With GFN1-xTB (tight binding), we obtain for lonsdaleite (C) in P63/mmc an electron effective mass of 0.51 m_e. Measurements on C (diamond, Fd-3m) find an electron mass of 0.386 m_e (single crystal, conductivity, time-resolved cyclotron resonance).
With GGA-PBEsol, we obtain for K2SnCl6 in P21/c a volume of 28.1 Å³/atom. In experiments on K2SnCl6 (P4/mnc), the volume is 27.61 Å³/atom (diffraction).
Calculations on Co4GeSi3 in P21 with r²SCAN yield a density of states within about 0.4 eV of the Fermi level of 0.340 states/eV per atom.
With GGA-PBEsol, we obtain for Ga3AlP3As in R3m, No. 160 (-1.5% equibiaxial strain in (11-20)) a strain normal to the (11-20) plane of 0.916 %.
With r²SCAN, we obtain for AgO2 in Fd-3m, No. 227 (remark: doubtful) a density of states within about 0.4 eV of the Fermi level of 1.032 states/eV per atom.
Calculations on B2 ruthenium aluminide in Pm-3m, No. 221 (2.5 GPa) with DFT-LDA yield a volume of 12.8 Å³/atom. Experimentally, RuAl (Pm-3m) at ambient pressure has a volume of 13.39 Å³/atom (diffraction).
Calculations on CdHg3Se2Te2 in Pm with GGA-PBEsol yield a volume of 31.6 Å³/atom.
Calculations on Li4Pd2AgAl in R-3m with MACE-MPA-0 (machine-learned potential) yield a lowest optical phonon at the zone centre (negative if imaginary) of 64.28 cm⁻¹.
With r²SCAN+rVV10, we obtain for GeBi2I2 in R-3m, No. 166 (remark: doubtful) a density of states within about 0.2 eV of the Fermi level of 0.030 states/eV per atom.
Calculations on HfTi3Se8 in Cm, No. 8 with GFN1-xTB (tight binding) yield a volume of 23.3 Å³/atom.
With WC, we obtain for aluminum antimonide (constrained to the GaSb lattice) (remark: without LO-TO splitting) a highest zone-center phonon of 323 cm-1. Experimentally, unstrained AlSb (F-43m) has a highest zone-centre phonon of 319 cm⁻¹ (infrared reststrahlen reflectivity).
With HSE06@PBE, we obtain for Sr2ZrPbO6 in P4mm, No. 99 a computed band gap of 2.29 eV.
Calculations on rock-salt strontium sulphide with revPBE yield a volume of 28.6 Å³/atom. In experiments on SrS (Fm-3m), the volume is 27.26 Å³/atom (diffraction).
With SevenNet-0 (machine-learned potential), we obtain for ScGa2Al3N6 in C2/m, No. 12 a volume of 9.2 Å³/atom.
With WC, we obtain for HfZrCrN3 in P3m1, No. 156 (remark: doubtful: it includes the strain energy of another functional's geometry) a formation energy of -1.43 eV/atom.
With r²SCAN, we obtain for HfZrTi2O8 in Cm, No. 8 (under +2.25% shear between [010] and [100]) (remark: doubtful) an electron effective mass of 2.37 m_e.
With rSCAN, we obtain for NaAgCl2 in P-3m1, No. 164 (remark: doubtful: it includes the strain energy of another functional's geometry) an energy relative to the P3m1 order of -2.779 meV/atom.
With GGA-PBE, we obtain for FeAs2CrP6 in C2/c a lattice constant a of 5.233 Å, a lattice constant b of 10.82 Å, a lattice constant c of 11.48 Å and a β of the conventional cell of 93.90 °.
Calculations on Heusler Co2MnGa in Fm-3m, No. 225 with GGA-PBEsol yield a lowest optical phonon at the zone centre (negative if imaginary) of 233.4 cm⁻¹.
With optB88-vdW, we obtain for Co2TiAg in Pmm2 (on the lattice of Co2NiAg) a density of states within about 0.2 eV of the Fermi level of 1.164 states/eV per atom, a mean Fermi velocity of 2.391 10⁵ m/s, a spin polarisation near the Fermi level of -5.62 % and a largest spin moment on one atom of 0.656 μB.
Calculations on Ag2CoAl in P4/mmm, No. 123 (6 GPa) with r²SCAN yield a volume of 13.9 Å³/atom.
Calculations on AgLi3Se2 in R-3m with PET-MAD-S 1.6 (machine-learned potential) yield a lowest optical phonon at the zone centre (negative if imaginary) of -66.54 cm⁻¹.
With rev-vdW-DF2, we obtain for TiNbAl6 in C2/m, No. 12 (+2% equibiaxial strain in (100)) a volume of 16.4 Å³/atom.
With GGA-PBE, we obtain for α-cobalt in P63/mmc, No. 194 (remark: doubtful) a density of states within about 0.2 eV of the Fermi level of 0.869 states/eV per atom and a spin polarisation near the Fermi level of -66.27 %.
Calculations on Ge2ZrHfO6 in P4/mmm, No. 123 with DFT-LDA yield a formation energy of -2.43 eV/atom.
Calculations on Sc6InN7 in R-3m, No. 166 (ε_[11-20] = +0.75%, uniaxial) with GGA-PBE yield a volume of 11.8 Å³/atom.
With GGA-PBE, we obtain for La2BiAlO6 in P4/mmm, No. 123 (remark: doubtful: it includes the strain energy of another functional's geometry) a formation energy of -2.30 eV/atom.
With r²SCAN, we obtain for BiTiO3 in Pm-3m (at 8 GPa) a lattice constant a of 3.893 Å, a density of 8.579 g/cm³, a mean distance to the nearest neighbour of 2.108 Å, a shortest distance from Bi to its first shell of neighbours of 2.753 Å, a longest distance from Bi to its first shell of neighbours of 2.753 Å and a change in volume of -3.728 %.
With r²SCAN, we obtain for In3GaSbAs3 in Pmm2, No. 25 (+1% equibiaxial strain in (001)) an energy relative to the unstrained cell of 1.369 meV/atom and a mean in-plane stress, positive in tension of 0.798 GPa.
With AM05, we obtain for tellurium in C2/m, No. 12 (4 GPa) a volume of 27.5 Å³/atom. In the lab, Te (P3121) at ambient pressure shows a volume of 34.00 Å³/atom (diffraction).
With GGA-PBE, we obtain for Hf4PdCd in C2/m, No. 12 (ε_[010] = -3%, uniaxial) a density of states within about 0.2 eV of the Fermi level of 0.472 states/eV per atom, an energy relative to the unstrained cell of 7.252 meV/atom and a uniaxial stress, positive in tension of -4.075 GPa.
Calculations on NaAg2 in Fd-3m, No. 227 (2.5 GPa) with LDA+SOC yield a density of states within about 0.2 eV of the Fermi level of 0.267 states/eV per atom.